Calculated properties

| compound | symmetry | system | theory | remark | result | experiment |
|---|---|---|---|---|---|---|
| Nb₄TiC₃ | P6₃/mmc | 4 GPa | GAM | - | DOS within ~0.4 eV of EF 0.676 states/eV per atom | - |
| La₂CoGa₈ | P4/mmm | - | MS2 | - | DOS within ~0.4 eV of EF 0.398 states/eV per atom | - |
| La4BiS7 | P-4m2 | - | r2SCAN+SOC | - | DOS within ~0.4 eV of EF 0.227 states/eV per atom | - |
| Mo₄Cu₃O₁₂ | Im3̄ | - | BEEF-vdW | - | DOS within ~0.4 eV of EF 0.328 states/eV per atom | - |
| Hf₃Ge₄ | Cmcm | - | MS-B86bl | - | DOS within ~0.4 eV of EF 0.371 states/eV per atom | - |
| Pt₂Pd₈MgInGe₂ | I4/mmm | +1.2% (001) biaxial strain | r2SCAN meta-GGA | - | DOS within ~0.4 eV of EF 0.564 states/eV per atom; strain energy per atom 2.249 meV/atom; mean biaxial stress (tension positive) 1.886 GPa | - |
| Cr2RhCu | P4/mmm | - | HSE12 | - | DOS within ~0.4 eV of EF 0.510 states/eV per atom; largest on-site spin moment 3.768 μ_B | - |
| NbB | Pnma | - | LAK | - | DOS within ~0.4 eV of EF 0.211 states/eV per atom | - |
| TiFe₆Ge₄Si₂ | P6/mmm | uniaxial strain ∥ [11̄00]: -1.5% | HSE06 hybrid DFT | doubtful: the run may have ended in a false, metastable or unconverged electronic or spin state | DOS within ~0.4 eV of EF 0.318 states/eV per atom; largest on-site spin moment 2.628 μ_B | - |
| Pt₆Mn₅Fe | C2/m | - | r2SCAN meta-GGA | not the ground state | DOS within ~0.4 eV of EF 0.465 states/eV per atom; spin polarisation near the Fermi level -22.26 %; largest on-site spin moment 4.103 μ_B | - |
| ordered MoReS₃.₅Se₀.₅ | P3m1 | - | rev-vdW-DF2 | - | DOS within ~0.4 eV of EF 0.486 states/eV per atom | - |
| ZrMnRh₂ | P4/mmm | - | DFT (PBEsol) | - | DOS within ~0.4 eV of EF 0.540 states/eV per atom; largest on-site spin moment 3.591 μ_B | - |
| Co₈Sn | I4/mmm | in the ferromagnetic phase | WC | - | DOS within ~0.4 eV of EF 1.067 states/eV per atom; spin polarisation near the Fermi level -47.40 %; largest on-site spin moment 1.463 μ_B | - |
| InSb₄Al₂N₇ | R3m | - | DFT-LDA | - | DOS within ~0.4 eV of EF 0.268 states/eV per atom | - |
| MgZrRuRh | F-43m | - | rev-vdW-DF2 | - | DOS within ~0.4 eV of EF 0.560 states/eV per atom | - |
| VWMoPd | I4mm | - | DFT (PBEsol) | - | DOS within ~0.4 eV of EF 0.704 states/eV per atom | - |
| CaLaPt₂Ni₆B₂ | P6/mmm | +2% (0001) biaxial strain | MN15-L | - | DOS within ~0.4 eV of EF 0.431 states/eV per atom | - |
| CrPt | Pmma | -3% (001) biaxial strain, out-of-plane dimension fixed | BEEF-vdW | - | DOS within ~0.4 eV of EF 0.934 states/eV per atom; largest on-site spin moment 1.956 μ_B | unstrained CrPt (P4/mmm): ordered moment = 2.24 μB (for Cr, neutron diffraction) |
| Ta6Al7 | R-3m | -3% uniaxial strain along [11-20] | optPBE-vdW | - | DOS within ~0.4 eV of EF 0.599 states/eV per atom; strain energy per atom 11.99 meV/atom; σ_uniaxial (tensile > 0) -8.083 GPa | - |
| Ba₂MnSe₄ | Fmmm | uniaxial ε_[100] = -3%, ε⊥ = 0 | r2SCAN meta-GGA | not the ground state; doubtful: the average over energy may be far from the value at the Fermi level itself, and can even change the other way | DOS within ~0.4 eV of EF 0.631 states/eV per atom | - |
| CoPd₅ | P6̄2m | collinear up-up-down state | DFT-LDA | - | DOS within ~0.4 eV of EF 1.554 states/eV per atom; spin polarisation near the Fermi level -14.75 %; largest on-site spin moment 2.204 μ_B; energy referenced to the solution from a parallel initial spin alignment 79.53 meV per Co atom | - |
| Mn₆Pd₅Ni | Immm | - | r2SCAN meta-GGA | not the ground state | DOS within ~0.4 eV of EF 0.372 states/eV per atom; spin polarisation near the Fermi level -25.39 %; largest on-site spin moment 4.178 μ_B | - |
| P₄Te₃ | R3̄m | - | TM | - | DOS within ~0.4 eV of EF 0.248 states/eV per atom | - |
| V6CrGe | R-3 | - | DFT (PBEsol) | - | DOS within ~0.4 eV of EF 0.952 states/eV per atom | - |